Computed values

[PBEsol] Mo2HfSiC4 (P3m1): bulk modulus B0 = 204 GPa
[PET-MAD-S 1.6 (machine-learned potential)] Li4Cs4Te3Se (I4mm): bulk modulus B0 = 17 GPa
[PET-OMat-S (machine-learned potential)] Hg6S5Te (P3m1): bulk modulus B0 = 45 GPa
[PET-OMat-S (machine-learned potential)] CsBiS2 (R-3m): bulk modulus B0 = 37 GPa
[PET-OMat-S (machine-learned potential)] Cd5SSe4 (I-4): bulk modulus B0 = 46 GPa
[PET-OMat-S (machine-learned potential)] RhMnFe2La2Si4 (C222): bulk modulus B0 = 109 GPa
[PBEsol] SnAlMg4 (P4/mmm): bulk modulus B0 = 42 GPa
[PET-OMat-S+D3(BJ) (machine-learned potential)] Bi2Ag2RbK3 (Pm): bulk modulus B0 = 17 GPa
[PET-OMAD-S (machine-learned potential)] SnCdAg2Se3S (Pm): bulk modulus B0 = 50 GPa
[PBEsol] AlInZnSeTe3 (P1): bulk modulus B0 = 33 GPa
[rVV10] Al2Ge4O11 (P-1): bulk modulus B0 = 51 GPa
[r²SCAN] scheelite-type BaWO4 (I41/a): bulk modulus B0 = 63 GPa; vs lab value: bulk modulus 57 GPa (scheelite, powder x-ray diffraction under pressure)